Mg3La4Sn (R-3m) was studied in r²SCAN, where its mean atomic volume equals 31.2 Å3/atom. Si₃GeSn₂ (P3m1) (-3% (0001) biaxial strain) was studied in GGA-PBEsol, where its mean atomic volume equals 23.7 Å3/atom. Within PET-OMat-S (machine-learned potential), V5Cr3 (P4/mmm) (-1% uniaxial strain along [110]) is found to have a mean atomic volume of 12.6 Å3/atom. Within SevenNet-l3i5 (machine-learned potential), Pb₄Ca₂Se₃S₃ (P2/m) is found to have a mean atomic volume of 27.5 Å3/atom. Within rVV10, C6H12Cl2HgN4Te3 (P-1) is found to have a mean atomic volume of 13.9 Å3/atom. Within r²SCAN, In5GaTe8 (I-4) (at 1 GPa) is found to have a mean atomic volume of 32.2 Å3/atom. AlIn₅P₆ (Pm) (+0.75% (010) biaxial strain) was studied in MACE-MPA-0 (machine-learned potential), where its mean atomic volume equals 25.8 Å3/atom. ZrS (zirconium monosulfide) (P4/nmm) (-1.5% (110) biaxial strain) was studied in GFN1-xTB (tight binding), where its mean atomic volume equals 19.7 Å3/atom. Experiment gives unstrained ZrS (P4/nmm) a volume of 19.88 Å³/atom (diffraction). CIF₃ (trifluoromethyl iodide) (Cmc2₁) (-0.75% (010) biaxial strain) was studied in PBEsol+D3, where its mean atomic volume equals 18.4 Å3/atom. Within PET-OMAD-S+D3(BJ) (machine-learned potential), C₈H₁₀ClN₃O (P1̄) (external pressure of 1.5 GPa) (remark: doubtful: it relaxed to a cell whose proportions differ from the given one's by over 8%) is found to have a mean atomic volume of 8.7 Å3/atom. Experimentally, C8H10ClN3O (P-1) at ambient pressure has a volume of 10.06 Å³/atom (150 K, diffraction). Within GGA-PBEsol, Ca₂Sr₂SiGe (Imma) is found to have a mean atomic volume of 30.5 Å3/atom. CuAlTe2 (I-42d) (+1.6% uniaxial strain along [100]) was studied in GGA-PBEsol, where its mean atomic volume equals 27.0 Å3/atom.